DFT results

formula; space group; system; functional; remark; result; measured
ScGaO3; C2/c; (0 0 1) slab, 7.9-Å-thick slab; MACE-MPA-0 (machine-learned potential); -; surface energy σ 1.23 J/m^2; -
Ga8Te3S5; P1; Br substituting for S (site 4 of 5), 1 in 10; vdW-DF; doubtful: it includes the strain energy of another functional's geometry; substitution energy 0.64 eV; -
FeRhCo2; I-4m2; (100) surface, 7.2 Å film; r2SCAN+rVV10; doubtful: it includes the strain energy of another functional's geometry; surface energy σ 2.66 J/m^2; -
Pd5Al2; C2/c; -; HSE06; -; electronic density of states near the Fermi level (within about 0.4 eV) 0.291 states/eV per atom; -
Fe5Ni3B4; Amm2; -; r2SCAN; doubtful: it includes the strain energy of another functional's geometry; formation enthalpy -0.20 eV/atom; -
Hf6NO; R-3; C substituting for N, 1 in 4; rev-vdW-DF2; -; electronic density of states near the Fermi level (within about 0.4 eV) 0.532 states/eV per atom; -
Sr3Ga3Ge2TaO14; P321; neutral V_Ge defect, 46-atom host supercell; PBEsol; -; "net spin magnetisation per cell 2 μB; largest single-site spin moment (m_max) 0.937 μB"; -
CsRb4I5; Immm; -; PET-OMat-S (machine-learned potential); -; V/N 54.3 A^3/atom; -
In4NP3; P3m1; (11-20) surface, 6.0 Å film; PBEsol+D3; -; calculated electronic band gap 0.76 eV; -
Nb4W5Mo; P4/mmm; (1 1 0) slab, 9.0-Å-thick slab; r2SCAN+SOC; -; calculated electronic band gap 0.00 eV; -
Hf3Te2; I4/mmm; vanadium incorporated on the Hf sublattice (10-fold site), 1-in-15 replacement; BEEF-vdW; -; substitution energy 0.65 eV; -
BaTeS3; Pnma; (0 0 1) slab, 16.5-Å-thick slab; HISS; -; electron affinity χ 2.49 eV; -
AgGa3Al; P63mc; neutral V_Ga defect (next to 3 Al and 9 Ga), relative to the pure elements, supercell of 40 atoms; r2SCAN+D4; doubtful; formation enthalpy 0.21 eV; -
MgRuNiGa; F-43m; neutral Mg-on-Ga antisite, 32-atom cell, from the pure elements; r2SCAN; doubtful; formation enthalpy 1.14 eV; -
LaGaOSe2; Pca21; neutral V_O defect, 40-atom host supercell; DD-RSH-CAM+SOC; -; calculated gap between the highest occupied and lowest unoccupied levels 1.013 eV; -
Ca2Rh3As; R-3m; neutral H_i defect, relative to the pure elements, supercell of 24 atoms; revTPSS; doubtful: it includes the strain energy of another functional's geometry; formation enthalpy -0.04 eV; -
Sn4GeSi9; Cm; -; HSE12s; -; electronic density of states near the Fermi level (within about 0.4 eV) 0.138 states/eV per atom; -
Y2ZrAs3; I4/mmm; (1 1 0) slab, 11.2-Å-thick slab; HSE06; doubtful: it includes the strain energy of another functional's geometry; surface energy σ 0.63 J/m^2; -
Sc5Ga2Si; Fmmm; -; r2SCAN; -; electronic density of states near the Fermi level (within about 0.4 eV) 0.995 states/eV per atom; -
Ag2CuSnS4; I-4; Bi_Sn defect, 1-in-4 replacement; r2SCAN; -; electronic density of states near the Fermi level (within about 0.4 eV) 0.550 states/eV per atom; -
Sc2Ni6B; Fm-3m; -; PBEsol; -; formation enthalpy -0.53 eV/atom; -
Pd2CdIn5; Amm2; -; PET-OMat-S (machine-learned potential); -; θD^el 155.7 K; -
CsYbI3; Pnma; (1 0 0) slab, 8.6-Å-thick slab; r2SCAN; -; electron affinity χ 2.16 eV; -
CsLi5Bi2; P3m1; -; LDA; -; V/N 26.6 A^3/atom; -
triclinic CaSi2O5; -; Ga_Si defect (site 5 of 5), 1-in-8 replacement; DD-r2SCANH; doubtful; calculated largest gap near EF 4.098 eV; -
BaZrO3; I4/mcm; Si_O defect (4-fold site), 1-in-24 replacement; PBEsol; -; "net spin magnetisation per cell 2 μB; largest single-site spin moment (m_max) 0.696 μB"; -
Cu4Hf3Sn4; I-42m; neutral V_Hf defect (site 2 of 2), relative to the pure elements, supercell of 33 atoms; r2SCAN+D3(BJ)-ATM+SOC; doubtful: it includes the strain energy of another functional's geometry; formation enthalpy 3.04 eV; -
CdSnO3; R3c; -; r2SCAN; -; calculated minimum direct band gap 1.496 eV; CdSnO3 (Pnma): optical gap = 3.0 eV (at an unstated temperature)
Mo8Ru; I4/mmm; (1 1 0) slab, 13.2-Å-thick slab; PBEsol; -; surface energy σ 3.17 J/m^2; -
CuAu-type CuInS2; -; Au_In defect, 1-in-8 replacement; r2SCAN; doubtful: the moment doesn't fit the electron count, so bands are partly filled on this k-mesh; "net spin magnetisation per cell 0.842 μB; largest single-site spin moment (m_max) 0.091 μB"; -
CsRb2YI6; R3; Se_I defect (site 1 of 2), 1-in-18 replacement; r2SCAN+D3(BJ)-ATM; -; "net spin magnetisation per cell 1 μB; largest single-site spin moment (m_max) 0.542 μB"; -
H2CdO2; Cm; Ag substituting for Cd, 1 in 6; evGW0@r2SCAN; -; calculated gap between the highest occupied and lowest unoccupied levels 2.894 eV; -